Calculated properties

Crystal, Symmetry, observed, Functional, Remark, ΔE_f [eV atom⁻¹]
Mg₄PdAu₂ intermetallic, R-3m, -, PBEsol, -, -0.6
Ag₂HgGeS₄, I-4, -, rSCAN, doubtful: it includes the strain energy of another functional's geometry, -0.3
TaPd₃ intermetallic, P6₃/mmc, TaPd3 (I4/mmm): formation enthalpy = -0.3742 eV/atom (direct synthesis calorimetry at 1473 K), PET-OMat-S (machine-learned potential), -, -0.5
PtAuAg₂ intermetallic, C2/m, -, r2SCAN+SOC, doubtful: it includes the strain energy of another functional's geometry, 0.0
ZrCuGe (zirconium copper germanide), P4/nmm, -, PET-OMat-S (machine-learned potential), -, -0.6
ordered Hf₀.₅Ti₀.₅Si₂, Pmma, -, PET-OMat-S (machine-learned potential), -, -0.5
PuB₁₂ (plutonium boride), Fm-3m, -, PBEsol, -, -0.3
In5AlP6, R3, -, r2SCAN, -, -0.4